DFT results

Formula, Space group, System, Functional, Remark, "Theoretical direct gap E_g,dir [eV]", lab value
ZnTe, F-43m, "(110) surface plane, 10.9 Å slab", HSE06@PBE, -, 2.397, "bulk ZnTe (cubic, F-43m): band gap 2.25 eV (300 K)"
SrGe2, P-3m1, "(11-20) surface plane, 4.1 Å slab", HSE06, -, 0.809, -
beta-SnF2, -, -, PBE, -, 3.750, -
GeSb2SeTe3, R3m, "two-dimensional crystal, 1 monolayer", HSE06, -, 0.727, -
wurtzite InN, -, "(10-10) surface plane, 12.3 Å slab", HSEsol, -, 0.871, "bulk InN (wurtzite, P63mc): band gap 0.7 eV (298 K, approximate)"
ordered InSe0.5S0.5, R3m, "two-dimensional crystal, layer count 4", HSE06@PBE, -, 1.394, -
ordered Sn0.5Ge0.5Te, Cm, "(010) surface plane, 10.7 Å slab", HSE06@PBE, -, 0.947, -
PbSi2C3, Imm2, "(100) surface plane, 9.8 Å slab", PBE+D3, -, 0.554, -
ZrS2, P21/c, -, PBE0@PBE, -, 2.583, -
GaAlAs2, Pmn21, "(100) surface, 8.1 Å film", HSE06, -, 2.425, -
CdHgSSe, R3m, -, MS2, doubtful: the gap is so narrow that the bands may be crossed or inverted, 0.095, -
ordered In0.5Ga0.5N, P3m1, "(11-20) surface plane, 5.0 Å slab", PBEsol, -, 0.628, "In0.5Ga0.5N (alloy, wurtzite, P63mc): band gap 1.75 eV (film, 295 K, optical absorption)"
Ga2Se3, -, "slab model of the (010) surface, t ≈ 12 Å, outermost Se atoms replaced with Te", PBE0@PBE, -, 2.742, -
Ga2InSb3, Cm, "(010) surface plane, 20.2 Å slab", r²SCAN, -, 0.655, -
ordered Hf0.5Zr0.5O2, I-4m2, -, PBE, -, 4.285, -
In3PAsSb, -, "slab model of the (100) surface, t_film ≈ 9 Å, surface ∥ parent {100}_tet", revPBE, -, 0.624, -
SnGeSi4, Imm2, "(100) surface plane, 8.1 Å slab, dangling bonds saturated with H", HSE06@PBE, -, 1.575, -
zincblende Si0.5Ge0.5, -, -, HSE06@PBE, -, 2.137, -
SnPbS2, R-3m, -, HSEsol, -, 0.291, -
HfSiO4, I41/amd, "(110) surface, 7.0 Å film", HSE06@PBE, -, 5.963, -
As2O3, Fdd2, "two-dimensional crystal, layer count 2", HSE06@PBE, -, 5.055, "bulk As2O3 (monoclinic, P21/c): band gap 4.0 eV"
MgZnO2, Pmmn, -, PBEsol, -, 2.827, "MgZnO2 (alloy, P63mc): band gap 4.5 eV (film)"
Li2SiO3, Cmc21, "(110) surface plane, 4.6 Å slab", PBE+D3(BJ), -, 4.206, -
alpha-quartz SiO2, P3121, "(0001) surface, 11.0 Å film", HSE06@PBE, -, 5.586, "bulk SiO2 (P42/mnm): optical gap 8.75 eV (single crystal, 290 K, optical absorption threshold)"